crystal  symmetry  case  functional  remark  result  experiment
RbK7Ta8O24  Pm-3m  -  r2SCAN  -  density 7.12 g/cc; energy above the convex hull of competing phases 3 meV/atom; E_coh 6.38 eV/atom  -
Ti3N2Se  P-6m2  -  r2SCAN  -  enthalpy of formation -1.52 eV/atom  -
InAl4P5  I-4  -  HSE06  -  computed band gap 2.35 eV  -
beta′-lithium nickel phosphate  -  -  r²SCAN+U  -  compression modulus 134 GPa  LiNiPO4 (Pnma): bulk modulus 94 GPa (powder, synchrotron XRD in a diamond anvil cell to 39.7 GPa)
NaCdSb  Pnma  temperature: 300  r2SCAN  -  phonon thermal conductivity along the c axis at 300 K from r2SCAN Boltzmann transport calculations 1.18 W m-1 K-1  -
Sb4Se3S3  P21/m  -  r²SCAN+rVV10  -  density 5.16 g/cc; energy above the convex hull of competing phases 1 meV/atom; E_coh 3.15 eV/atom  -
Co3BeSi4  Immm  -  r2SCAN  -  magnetization M 0.00 μ_B/atom  -
Hf3CO4  Cmcm  -  DD-r²SCANH with spin-orbit coupling  -  computed band gap 3.93 eV  -
Th3PoO8  R-3m  (0001) surface  r2SCAN  -  valence band maximum below the vacuum level 5.27 eV  -
Li2Cd3GeTe3Se2S  P1  (010) surface  r²SCAN+rVV10  -  surface energy σ 0.44 J m-2  -
Mg2MoO4  Fd-3m  -  HSE06  -  computed min. direct gap 2.60 eV  -
Ca2InGa2GeSi2O12F  P21/m  -  r²SCAN, averaged at 300 K, over all directions  -  mean hole effective mass m_h* 16.63 m_e  -
Li2MgSiTe4  I-4  (101)-oriented surface  r2SCAN  may be polar  surface energy σ 0.37 J m-2  -
TiMoRu2  Fm-3m  (311) surface  PBEsol  -  surface energy σ 2.50 J m-2  -
Pb4AsP3  P-3  temperature: 600, bands: hse06, carriers: holes, doping: 19  perturbation theory (r²SCAN)  -  ε_∞ (AMSET input) 16.0  -
Sr2Pd9Sb3  C2/c  -  r²SCAN, with independent particles  -  extinction coefficient k of the film at 365 nm 2.14; Re(ñ) of the film at 365 nm 1.83  -